First-principles data

Crystal  Symmetry  System  expt.  Method  Remark  Result
Si$_5$C$_2$Ge$_3$  #8  -  -  PBEsol  -  density of states within about 0.4 eV of the Fermi level 0.124 states/eV per atom
parascandolaite (MgKF$_3$)  -  -  volume = 12.70 Å³/atom (diffraction)  PET-MAD-S 1.6 (machine-learned potential)  -  volume 13 Å³ per atom
K$_2$Se$_3$  #9  antimony-on-selenium substitution (5-fold site), on 1 of 18 sublattice sites  -  PW91  -  calculated gap between filled and empty levels 0.181 eV
(11$\bar{2}$0)-oriented Ga$_3$In$_2$As$_4$Sb surface  #160  8.4 Å thick film  -  LDA  doubtful: it includes the strain energy of another functional's geometry  surface energy 0.6 J/m²
Al$_8$C$_3$N$_4$  #166  neutral aluminum-on-carbon antisite defect (6-fold site), 45 atoms/cell  -  PBEsol  -  density of states within about 0.4 eV of the Fermi level 0.085 states/eV per atom
InScO$_3$  #161  -  -  r2SCAN  -  transverse speed of sound in a polycrystal 3.673 km/s; elastic Debye temperature 531.3 K
MnPS$_3$  #12  magnesium-on-manganese substitution, on 1 of 6 sublattice sites  undoped MnPS3 (C2/m): band gap = 3.0 eV  rev-vdW-DF2  -  calculated widest gap near the Fermi level 0.854 eV; calculated gap between filled and empty levels 0.854 eV
(11$\bar{2}$0)-oriented BiNaSSe surface  #160  8.2 Å thick film  -  HSE06@PBE  -  electron affinity 2.9 eV